First-principles data

formula; space group; system; method; remark; result; expt.
Zr5C4O; R-3m; -; phonons alone in r²SCAN, at 300 K; -; "mean free path of electrons at 300 K in r2SCAN, with any correction for spin-orbit coupling 2.6 nm; phonon-limited resistivity at 300 K in r2SCAN, with any correction for spin-orbit coupling 64.42 μΩ cm"; -
monoclinic Pt3Si; -; -; r²SCAN, from the optical spectrum; -; plasma energy of the free electrons 2.38 eV; -
LiMgAg3; P21/m; -; r2SCAN; -; "density 6.92 g/cm³; energy above competing phases 3 meV/atom; cohesive energy 2.54 eV/atom; states at Fermi level 0.28 per eV per atom"; -
Ag2MgSiS4; Pc, #7; -; DD-RSH-CAM with spin-orbit coupling; -; calculated band gap 3.85 eV; -
LiSr3Ti5Ta3O21; Cmc2_1, #36; -; HSE06; -; calculated band gap 4.00 eV; -
MgHg4Te5; I-4; temperature: 300; HSE06; -; lattice thermal conductivity along c at 300 K by the Boltzmann equation in HSE06 0.88 W/(m K); -
NiIrSi(210); F-43m, #216; non-spin-polarized; r2SCAN; -; surface energy 2.21 J/m2; -
Sc2SnTe4; C2/m, #12; -; r2SCAN; -; "shear modulus 21 GPa; Young's modulus 52 GPa"; -
Ge2SbTe4; C2/m, #12; -; r²SCAN+rVV10, from the optical spectrum; -; plasma energy of the free electrons 3.02 eV; -
CdAlAsSe; R3m, #160; -; r²SCAN's bands fitted to HSE06's (with spin-orbit coupling); -; band gap of the bands used, in HSE06 with spin-orbit coupling 2.04 eV; -
GaVF6; R-3, #148; -; Boltzmann equation in the hybrid HSE06; -; "share of the lattice thermal conductivity that is tunnelling between modes at 300 K by the Boltzmann equation in HSE06 6.19 %; mean width of the phonons, as a share of their frequency, at 300 K by the Boltzmann equation in HSE06 2.30 %"; -
Zr9Pt11; I4/m; -; r²SCAN, from the optical spectrum; -; plasma energy of the free electrons 2.48 eV; -
L12 Cu3Ag; Pm-3m, #221; -; Meep, on r²SCAN; -; "wire-grid extinction ratio at 248 nm 18.0 dB; wire-grid transmittance at 248 nm 43 %"; -
BaY2PdO5; P4/mbm, #127; -; r2SCAN; -; lattice thermal conductivity in its best direction at 300 K by the Boltzmann equation in r2SCAN 3.81 W/(m K); -
Cu2SiTe3; Cc; -; HSE06; -; "complexity factor of the electrons in HSE06 1.1; electron mass in HSE06, in the lightest direction 0.24 mₑ; electron mass in HSE06, in the heaviest direction 0.66 mₑ; least vertical distance from the electrons' band to the next, near its edge, in HSE06 0.14 eV; assured complexity factor of the electrons in HSE06 1.1; assured density-of-states mass of the electrons in HSE06 0.40 mₑ"; -
monoclinic lutetium sesquioxide; -; -; r2SCAN; -; "density 10.28 g/cm³; energy above competing phases 43 meV/atom; cohesive energy 7.25 eV/atom"; Lu2O3 (Ia-3): density = 9.4 g/cm³ (powder)
NaAuSe2; P2_1/c, #14; -; r2SCAN; -; net moment 0.00 μB/atom; -
AgPtPS2; Cmc2_1, #36; -; HSE06; -; calculated band gap 0.89 eV; -
MoNi5Cu2; I4/mmm, #139; -; r2SCAN; -; "density 9.52 g/cm³; energy above competing phases 36 meV/atom; cohesive energy 4.58 eV/atom; states at Fermi level 0.95 per eV per atom"; -
Zr2V3Ni; P6_3/mmc, #194; -; r2SCAN; -; "root-mean-square Fermi velocity 2.24 10⁵ m/s; plasma frequency along a 2.11 eV; plasma frequency along b 2.11 eV; plasma frequency along c 3.12 eV"; -
Hf4BN2; Cmcm, #63; -; r2SCAN; -; volume 13.6 Å³/atom; -
Sr3Al2N4; Pnna; -; Boltzmann equation in r²SCAN; -; "share of the lattice thermal conductivity that is tunnelling between modes at 300 K by the Boltzmann equation in r2SCAN 14.90 %; ratio of the best direction's lattice thermal conductivity to the worst's at 300 K by the Boltzmann equation in r2SCAN 2.22; lattice thermal conductivity in r2SCAN at 300 K in the worst direction 2.63 W/(m K); mean width of the phonons, as a share of their frequency, at 300 K by the Boltzmann equation in r2SCAN 1.80 %; mean lattice thermal conductivity at 300 K by the Boltzmann equation in r2SCAN 3.74 W/(m K)"; -
CaAu2O4; I41/a; -; HSE06; -; volume 13.0 Å³/atom; volume = 12.86 Å³/atom (diffraction)
BiGaTeO6; P312; -; HSE06; -; calculated least direct gap 3.74 eV; band gap = 3.49 eV (298 K, UV-vis diffuse reflectance)
CdGa4Sb4S; R3m, #160; temperature: 300, mass of: S, mass: 79.0; Boltzmann equation in r²SCAN+rVV10, with S's mass set to 79; -; "mean lattice thermal conductivity at 300 K by the Boltzmann equation in r2SCAN, with one element's mass changed 10.32 W/(m K); lattice thermal conductivity in its best direction at 300 K by the Boltzmann equation in r2SCAN, with one element's mass changed 11.74 W/(m K); lattice thermal conductivity in its worst direction at 300 K by the Boltzmann equation in r2SCAN, with one element's mass changed 7.49 W/(m K); ratio of the best direction's lattice thermal conductivity to the worst's at 300 K by the Boltzmann equation in r2SCAN, with one element's mass changed 1.57; mean lattice thermal conductivity with one isotope of each element at 300 K by the Boltzmann equation in r2SCAN, with one element's mass changed 10.50 W/(m K); mean width of the phonons, as a share of their frequency, at 300 K by the Boltzmann equation in r2SCAN, with one element's mass changed 0.85 %"; -
CuMg30MnO32; P4/mmm, #123; temperature: 300; Boltzmann equation in r²SCAN+U; -; mean width of the phonons, as a share of their frequency, at 300 K by the Boltzmann equation in r2SCAN+U 1.11 %; -
BaHo2O4; Pnma; -; r2SCAN; 4f levels left out; calculated band gap 3.81 eV; -
MgMo2O4(103); Fd-3m, #227; -; r²SCAN+U; may be polar; surface energy 1.79 J/m2; -
W3Mo; Fm-3m; -; r²SCAN, from the Fermi surface; -; mean plasma frequency 7.18 eV; -
MnCuZnGa; Pmmm, #47; -; r2SCAN; -; net moment 0.00 μB/atom; -
CsLaZnTe3; Cmcm, #63; -; r2SCAN; -; "lattice thermal conductivity along a at 300 K by the Boltzmann equation in r2SCAN 1.14 W/(m K); lattice thermal conductivity along b at 300 K by the Boltzmann equation in r2SCAN 0.28 W/(m K); lattice thermal conductivity along c at 300 K by the Boltzmann equation in r2SCAN 0.65 W/(m K); free path beyond which half of the heat is carried at 300 K by the Boltzmann equation in r2SCAN 9.0 nm; mean lattice thermal conductivity with one isotope of each element at 300 K by the Boltzmann equation in r2SCAN 0.69 W/(m K); share of the heat-carrying phonons' scattering that is by four-phonon collisions at 300 K by the Boltzmann equation in r2SCAN 15.3 %"; -
Er4Pb2C; I4/mmm, #139; -; r2SCAN; -; volume 25.4 Å³/atom; -